| Crystal | Symmetry | Case | Theory | Remark | Result | experimental value |
|---|---|---|---|---|---|---|
| BaH4O4P2 | Ccce, No. 68 | -1% uniaxial strain along [001] | HSE06+D3(BJ) | - | calculated bandgap energy 6.6 eV | - |
| CdHfMg2 | P4/mmm, No. 123 | - | DFT-r2SCAN | - | min. optical phonon freq. at Γ (imag. as negative) 106.3 cm⁻¹ | - |
| Cs2KHSe2O8 | C2/m | - | WC | doubtful | reciprocal of the direction-averaged inverse hole effective mass 5.774 m_e | - |
| Ca3HfMnO9Ti | P3m1, No. 156 | - | PBEsol+DMFT | - | largest lasting magnetic moment of any d shell in the paramagnetic regime 2.914 μB; maximum instantaneous local moment of a d shell 3.121 μB | - |
| Au3V | Pm-3m, No. 221 | on the lattice of VPt3 | DFT-PBEsol | - | B0 319 GPa | - |
| AsAuO6Sr2 | C2/m, No. 12 | -0.75% biaxial strain in the (010) plane | LMBJ | doubtful | reciprocal of the direction-averaged inverse hole effective mass 3.127 m_e | - |
| C5H8F4N2O | C2/c, No. 15 | at 2 GPa | PET-OMat-S+D3(BJ) (machine-learned potential) | - | mean atomic volume 8 Å^3/atom | C5H8F4N2O (C2/c) at ambient pressure: volume 9.04 Å³/atom (93 K, diffraction) |
| CaCrF6 | R-3m, No. 166 | on the lattice of SrCrF6 | optB88-vdW+U | - | magnetic moment 0.2 μB per atom | - |